DFT results

With revPBE+D3, we obtain for zircon-type HoVO4 a B0 of 136 GPa. When HoVO4 (I41/amd) is measured, the bulk modulus is 143 GPa (powder, high-pressure X-ray diffraction in argon).

Calculations on chalcopyrite ZnGeP2 with revPBE+D3 yield a B0 of 86 GPa. Measurements on it find a bulk modulus of 79 GPa (energy-dispersive x-ray diffraction in a diamond anvil cell).

With LDA, we obtain for rock-salt YbTe a B0 of 50 GPa. Experimentally, it has a bulk modulus of 46 GPa.

With RPA, we obtain for orthorhombic OsB2 (space group Pmmn) (on the r2SCAN structure) a B0 of 317 GPa. When OsB2 (Pmmn) is measured, the bulk modulus is 365 GPa.